DFT results

C2 Cr1 Mo1 (P-3m1); MACE-MPA-0 (machine-learned potential) (remark: without LO-TO splitting); top optical phonon 654 cm⁻¹
CsCl-type lithium auride, +4.5% shear, axes [001] and [110]; r²SCAN+rVV10; density of states within about 0.2 eV of the Fermi level 0.227 states/eV per atom; energy relative to the unstrained cell 4.830 meV/atom; shear stress 2.241 GPa
As3 Ge2 P3 Si4, nanosheet; DFT-PBE; lattice constant a 3.654 Å; lattice constant b 21.27 Å; mean distance to the nearest neighbour 2.343 Å; height between the outermost atoms 4.856 Å
C2 Ge2 Si3 Sn1 (Pmm2), ε_[010] = +0.75%, uniaxial; DFT-PBE; theoretical band gap 0.00 eV
Cd1 O4 Sn3 (Pmm2), at 1.5 GPa; r²SCAN+D3(BJ); lattice constant a 3.728 Å; lattice constant b 7.657 Å; lattice constant c 4.555 Å; density 6.801 g/cm³; mean distance to the nearest neighbour 2.163 Å; shortest distance from Cd to its first shell of neighbours 2.219 Å
Au4 In7 Sn1 (P-43m); MACE-MPA-0 (machine-learned potential); lowest optical phonon at the zone centre (negative if imaginary) 49.37 cm⁻¹
half-Heusler MgCuBi (F-43m); PBEsol+SOC; elastic constant C44 32.72 GPa; Poisson's ratio (Hill average) 0.294; longitudinal speed of sound in a polycrystal 3.617 km/s; transverse speed of sound in a polycrystal 1.955 km/s; elastic Debye temperature 234.3 K
CrTaN2 (P4/mmm), spins alternating (110) planes; DFT-PBE; density of states within about 0.4 eV of the Fermi level 0.448 states/eV per atom; largest spin moment on one atom 2.598 μB; energy relative to the ferromagnetic start -37.96 meV per Cr atom
Ag1 Co2 Ta1 (P4/mmm); vdW-DF-cx (remark: doubtful); density of states within about 0.2 eV of the Fermi level 0.160 states/eV per atom
Nb1 O8 Ti1 W2 (Cmmm); DFT-PBE; energy of formation -2.34 eV per atom
GaAlO3 (R32); HSE06@PBE; theoretical smallest direct gap 5.956 eV [experiment: GaAlO3 (alloy, R-3c): band gap 6.45 eV (film, XPS energy-loss onset)]
ordered GaTe0.5Se0.5 (R3m), -3.6% (0001) biaxial strain; PET-OMAD-S+D3(BJ) (machine-learned potential) (remark: without LO-TO splitting); top optical phonon 307 cm⁻¹
Cd1 Hg2 Te5 Zn2 (Imm2), ε_[100] = +0.75%, uniaxial; PET-OMAD-S+D3(BJ) (machine-learned potential) (remark: without LO-TO splitting); top optical phonon 190 cm⁻¹
Ge1 Hf1 O8 Sn1 Zr1 (Pm); DFT-PBEsol; theoretical band gap 2.04 eV
Mn2PdCo (Pmmm); DFT (LDA) (remark: not the ground state); net moment 1.40 μB per atom
Cl6 Cs1 K1 Sn2 (P4/mmm); DFT-PBEsol; energy of formation -1.43 eV per atom
hafnium germanate (P-4m2); DFT-PBE (remark: without LO-TO splitting); top optical phonon 708 cm⁻¹
InGaS2 (P-6m2), on the lattice of InGaSe2; PBE0@PBE; theoretical smallest direct gap 1.888 eV
Cd2 Hg1 S1 Te2 (Imm2), ε_[001] = +0.8%, uniaxial; DFT (LDA); energy relative to the unstrained cell 0.151 meV/atom; uniaxial stress, positive in tension 0.199 GPa
Ni1 O2 Zn1 (R-3m), lattice fixed to that of CdNiO2; BLYP; largest spin moment on one atom 1.543 μB
Hf3ZrN4 (I4/mmm), +2.4% biaxial strain in the (110) plane; DFT-PBE; density of states within about 0.2 eV of the Fermi level 0.323 states/eV per atom; energy relative to the unstrained cell 20.05 meV/atom; mean in-plane stress, positive in tension 11.16 GPa
SrAgAs (P63/mmc), +2.4% uniaxial strain along [1-100], other dimensions held; MACE-MPA-0 (machine-learned potential); energy relative to the unstrained cell 4.801 meV/atom; uniaxial stress, positive in tension 2.415 GPa
Sc3AlN4 (R-3m), +1% uniaxial strain along [11-20]; DFT-PBEsol; volume 10.5 Å³ per atom
Ge1 Ir1 Pt1 Si1 (Pm); DFT-PBE; volume 15.7 Å³ per atom